{"compound": "As4S5", "space_group": "P21/m", "system": "start: r²SCAN", "method": "GW (G0W0@r²SCAN)", "calculated energy gap [eV]": 2.96}
{"compound": "Hg₂OF₂", "space_group": "C2/m", "method": "HSE06", "calculated energy gap [eV]": 1.95}
{"compound": "TaON", "space_group": "C2/m", "method": "HSE06", "calculated energy gap [eV]": 3.40, "measured": "band gap 2.03 eV (powder, optical)"}
{"compound": "CdAlSbS", "space_group": "Pca2₁", "method": "HSE06", "calculated energy gap [eV]": 1.87}
{"compound": "SnTe", "space_group": "Pnma", "method": "HSE06", "calculated energy gap [eV]": 0.27, "measured": "SnTe (NaCl type, Fm-3m): band gap 0.18 eV (300 K)"}
{"compound": "Nb₂W₃Mo₄", "space_group": "P3̄m1", "method": "r2SCAN", "calculated energy gap [eV]": 0.00}
{"compound": "α-MoO₃", "space_group": "Pnma", "method": "HSE06", "calculated energy gap [eV]": 3.30, "measured": "band gap 2.8 eV (powder, diffuse reflectance)"}
{"compound": "AgBi₃S₅", "space_group": "C2/m", "method": "r²SCAN+rVV10", "calculated energy gap [eV]": 0.69, "measured": "band gap 0.6 eV (polycrystal, 295 K, diffuse reflectance absorption edge)"}
{"compound": "SrCaSi", "space_group": "Pnma", "method": "HSE06", "calculated energy gap [eV]": 0.83}
{"compound": "Sr₂Zn₃As₂O₂", "space_group": "I4/mmm", "method": "HSE06", "calculated energy gap [eV]": 1.52}
{"compound": "LaRuGa₂", "space_group": "Pnma", "method": "r2SCAN", "calculated energy gap [eV]": 0.00}
{"compound": "HgCd₂₄Be₇O₃₂", "space_group": "Cm", "method": "HSE06", "calculated energy gap [eV]": 1.65}
{"compound": "NaSn₂Te₃", "space_group": "C2/m", "method": "HSE06", "calculated energy gap [eV]": 0.00}
{"compound": "Cs₂CaTe₂", "space_group": "Ibam", "method": "HSE06", "calculated energy gap [eV]": 2.96}
{"compound": "Mn₂Te₃O₈", "space_group": "C2/c", "method": "r²SCANh", "calculated energy gap [eV]": 3.35}
{"compound": "hafnon (HfSiO₄)", "method": "DD-RSH-CAM with spin-orbit coupling", "calculated energy gap [eV]": 8.98, "measured": "HfSiO4 (amorphous): band gap 6.0 eV"}